Computed values

We ran EAM (force field) on CuAu7Ag2 (space group C2) and found that its average volume per atom is 16 A^3/atom.
We ran PBEsol on chromic chloride (space group #167) and found that its average volume per atom is 20 A^3/atom. Experiment gives CrCl3 (P3212) a volume of 22.60 Å³/atom (diffraction).
We ran PET-OMat-S (machine-learned potential) on Er4Au3Li (space group P4/mmm) (remark: not the ground state) and found that its average volume per atom is 23 A^3/atom.
When CaFeCoSi2 (space group I-4m2) is calculated with HSEsol, the average volume per atom is 15 A^3/atom.
When Hf2GeN (space group #194) is calculated with r2SCAN+SOC, the average volume per atom is 15 A^3/atom.
We ran r²SCAN on Sn2Cd3SSe4 (space group R3m) and found that its average volume per atom is 24 A^3/atom.
We ran Stillinger-Weber (force field) on ordered Hg0.5Zn0.5S0.25Te0.75 (space group #6) and found that its average volume per atom is 28 A^3/atom.
We ran r2SCAN+D3(BJ) on ordered ZnS0.5Te0.5 (space group #160) and found that its average volume per atom is 24 A^3/atom.
When CrWPt10 (space group #139) is calculated with MACE-MPA-0 (machine-learned potential), the average volume per atom is 15 A^3/atom.
We ran SCAN on titanium tritelluride (space group #123) and found that its average volume per atom is 28 A^3/atom.
When V2CrMoPt8 (space group #69) is calculated with r²SCAN (remark: not the ground state; doubtful), the average volume per atom is 15 A^3/atom.
We ran PET-OMat-S (machine-learned potential) on InMoO4F (space group #12) (-3% uniaxial strain parallel to [001]) and found that its average volume per atom is 18 A^3/atom.
When MgCd3Te2S2 (space group Fmm2) is calculated with HSEsol, the average volume per atom is 29 A^3/atom.
When CdAg6Al (space group #123) is calculated with PBEsol, the average volume per atom is 17 A^3/atom.
We ran HSE12s on MgCdCuInSe4 (space group Cm) and found that its average volume per atom is 26 A^3/atom.
When Nb3IrPt2 (space group #123) is calculated with r²SCAN, the average volume per atom is 16 A^3/atom.
We ran r2SCAN+rVV10 on Cs2CoS2F (space group #164) (+2.25% uniaxial strain parallel to [0001]) and found that its average volume per atom is 22 A^3/atom.
When BaSrTiSe4 (space group #11) is calculated with r²SCAN, the average volume per atom is 31 A^3/atom.
When Cu4Bi (space group #87) is calculated with PBEsol, the average volume per atom is 15 A^3/atom.
When ordered SnSe0.5S0.5 (space group #26) is calculated with rVV10, the average volume per atom is 27 A^3/atom.
When In3B2P4Sb (space group #160) is calculated with HSE06, the average volume per atom is 20 A^3/atom.
We ran HSE06 on Li2ZnGeS4 (space group #121) and found that its average volume per atom is 20 A^3/atom. When Li2ZnGeS4 (Pc) is measured, the volume is 19.84 Å³/atom (296 K, diffraction).
When WNi2 (space group #71) is calculated with r2SCAN-L, the average volume per atom is 12 A^3/atom.
We ran PBEsol on ordered Sn0.5Ge0.5O2 (space group #109) and found that its average volume per atom is 11 A^3/atom.
When ZnAt2 (space group P-3m1) is calculated with rVV10, the average volume per atom is 36 A^3/atom.
We ran PET-OMat-S+D3(BJ) (machine-learned potential) on chalcostibite copper antimony disulphide and found that its average volume per atom is 20 A^3/atom. In the lab, CuSbS2 (Pnma) shows a volume of 20.69 Å³/atom (diffraction).
We ran MACE-MPA-0 (machine-learned potential) on Cu2ZnSiS2Se2 (space group #42) (-2% biaxial strain parallel to (001)) and found that its average volume per atom is 20 A^3/atom.
We ran r2SCAN+D3(BJ) on dimercury difluoride (space group #139) (at a pressure of 2 GPa) and found that its average volume per atom is 17 A^3/atom. As measured, HgF (I4/mmm) at ambient pressure has a volume of 18.25 Å³/atom (diffraction).
When Rb3LaCl6 (space group #12) is calculated with SevenNet-0 (machine-learned potential), the average volume per atom is 38 A^3/atom.
When Cd2YSi2 (space group #139) is calculated with MS1, the average volume per atom is 21 A^3/atom.
When RbGeH2 (space group C2) is calculated with N12-SX, the average volume per atom is 25 A^3/atom.
When SrCoO6Br (space group #149) (-1% uniaxial strain parallel to [0001]) is calculated with PET-MAD-S 1.6+D3(BJ) (machine-learned potential), the average volume per atom is 12 A^3/atom.